Li2ZnCdP2 [P-4m2] by HSE06@PBE -> calculated minimum direct band gap 1.734 eV
hexagonal MoSSe [P6₃mc, hexagonal], +0.8% uniaxial strain along [1-100] by GFN1-xTB (tight binding) (remark: doubtful: it relaxed to a cell whose proportions differ from the given one's by over 8%) -> calculated minimum direct band gap 1.239 eV
orthorhombic MgCaSi [Pnma, orthorhombic], +0.8% uniaxial strain along [001] by HSE06 hybrid DFT (remark: doubtful: the step to a band edge, which was taken from another method's bands, may not hold here) -> calculated minimum direct band gap 0.368 eV [experiment: unstrained MgCaSi (Pnma): band gap 0.26 eV (photoemission)]
monoclinic Zn₆MgO₇ [C2/m, monoclinic] by r2SCAN meta-GGA -> calculated minimum direct band gap 1.880 eV